Simulation summary

Compound	Space group	Case	Theory	Remark	Result	observed
VMoPt4	Pmmm	-	PBEsol	-	density of states within about 0.4 eV of the Fermi level 0.655 states/eV per atom	-
Sn2Si6C2Ge5P	P1	close pair	r2SCAN	-	density of states within about 0.4 eV of the Fermi level 0.145 states/eV per atom	-
hexagonal LaIrGe	P6_3/mmc	(11-20) surface plane, t_film = 8.5 Å	HSE06	-	work function 3.7 eV	-
trigonal YGaGe	P3m1	(11-20) surface plane, t_film = 10.3 Å	LDA	doubtful: it includes the strain energy of another functional's geometry	surface energy 1.3 J/m2	-
hexagonal tungsten mononitride	P6_3mc	In incorporated on the W sublattice (site 2 of 2), sublattice concentration 1/16	PBEsol	-	density of states within about 0.4 eV of the Fermi level 0.406 states/eV per atom	-
orthorhombic GST-124	Pbam	2D slab, number of layers: 2	r2SCAN+rVV10	-	theoretical smallest direct gap 0.925 eV	-
four-layer hexagonal barium ruthenium trioxide	-	-	r2SCAN	-	lattice constant a 5.736 Å; lattice constant c 9.478 Å	a = 5.729, c = 9.5 Å (4-layer polytype, single crystal, single-crystal X-ray diffraction)
Ni3ZnSi2	P6/mmm	Al substituting for Ni, 1 in 18	SevenNet-0 (machine-learned potential)	-	substitution energy 0.3 eV	-